Calculated properties

BeHg3Te4 in I-42m by GAM => formation energy 0.03 eV per atom
BaSi2 in P6/mmm, (11-20) biaxial strain, ε = -3% by DFT (PBEsol) => lowest optical phonon at the zone centre (negative if imaginary) 48.28 cm⁻¹
ordered ZnSe0.5S0.5 in P-4m2 by HSE06 hybrid DFT => theoretical band gap 2.77 eV
γ-InSe in R3m, +4.5% [1-100]/[0001] shear strain by AK13 => theoretical smallest direct gap 1.619 eV; vs expt.: unstrained InSe (rhombohedral, R3m): smallest direct gap = 1.35 eV
Mo2Pt3Ag3 in Amm2 by r2SCAN meta-GGA => volume 16.0 Å³ per atom
MgV2Rh3 in P4/mmm by PET-OMat-S (machine-learned potential) => lowest optical phonon at the zone centre (negative if imaginary) 83.92 cm⁻¹
IrCuPt4 in I422 by DFT (PBEsol) => volume 15.0 Å³ per atom
Rb2CuAgZn2Se4 in C2/m, -2.4% [100] uniaxial strain, lateral dimensions fixed by DD-r²SCANH => theoretical band gap 3.32 eV
ordered Mg0.25Hg0.75Se in P-43m by PET-OMAD-S (machine-learned potential) => longitudinal speed of sound in a polycrystal 3.131 km/s, transverse speed of sound in a polycrystal 1.427 km/s, elastic Debye temperature 157.6 K
Na6B2AsP3 in R3 by mBJ => electron effective mass 0.72 electron masses
YbNi4Cd in F-43m, (111) biaxial strain, ε = -2% by HSE06 hybrid DFT => theoretical band gap 0.00 eV
Mg2CuPt3Zn6 in Imm2 by DFT (PBEsol) => density of states within about 0.4 eV of the Fermi level 0.328 states/eV per atom, shear modulus (Hill average) 46.69 GPa, Young's modulus (Hill average) 124.0 GPa, highest zone-centre vibration of the computed cell 304.1 cm⁻¹, energy of mixing from MgPt2Zn3 and MgCu2Zn3 in the P6/mmm structure -16.47 meV/atom, Poisson's ratio (Hill average) 0.329
Sr2Au3Ge in R-3m, +0.75% biaxial strain in the (0001) plane by DFT (PBEsol) => volume 22.1 Å³ per atom
Mg3BN3 in P63/mmc by r2SCAN meta-GGA => volume 12.3 Å³ per atom; vs expt.: volume = 12.46 Å³/atom (diffraction)
ordered SnW0.5Mo0.5Te4 in P3m1 by DFT (PBEsol) => density of states within about 0.4 eV of the Fermi level 0.372 states/eV per atom
MgHe2TiF6 in Fm-3m by r2SCAN meta-GGA => static dielectric constant 6.2